DFT results

With HSE06 hybrid DFT, we obtain for Sc2GaN3 [I4/mmm] (+1% biaxial strain in the (001) plane) a calculated bandgap energy of 1.5 eV.
With evGW0@r2SCAN, we obtain for BeZnSe2 [I-42d] a calculated bandgap energy of 4.0 eV.
With HSE12+SOC, we obtain for Ca2LaAl9 [R-3m] a calculated bandgap energy of 0.0 eV.
Calculations on stannite Cu2HgSnSe4 (+3% shear strain between [001] and [110]) with HSE06 hybrid DFT yield a calculated bandgap energy of 0.3 eV. As measured, unstrained Cu2HgSnSe4 (stannite, I-42m) has a band gap of 0.17 eV (300 K, direct).
With DFT-LDA, we obtain for InAlP2 [I-42d] a calculated bandgap energy of 1.6 eV. In experiments on Al0.5In0.5P (alloy, F-43m), the smallest direct gap is 2.69 eV (film, 5 K).
Calculations on CaCo2BP [I4mm] with HSE06 hybrid DFT yield a calculated bandgap energy of 0.0 eV.
With HSE06 hybrid DFT, we obtain for CuPt4 [I4/m] (-0.8% biaxial strain in the (001) plane) a calculated bandgap energy of 0.0 eV.
Calculations on DyRu2P2 [I4/mmm] with PBEsol+SOC yield a calculated bandgap energy of 0.0 eV.
With DSH, we obtain for Mg2YSbO6 [R-3] (on the lattice of Mg2BiSbO6) a calculated bandgap energy of 7.0 eV.
Calculations on Au4SnSiBi4 [Pm] (+0.75% biaxial strain in the (001) plane) with OFR2 yield a calculated bandgap energy of 0.0 eV.
Calculations on NiO2F2 [P-1] (+1.2% uniaxial strain along [010]) with HISS yield a calculated bandgap energy of 2.6 eV.
Calculations on Cs2ZnTiTe4 [I-42m] with DD-r2SCANH yield a calculated bandgap energy of 2.6 eV.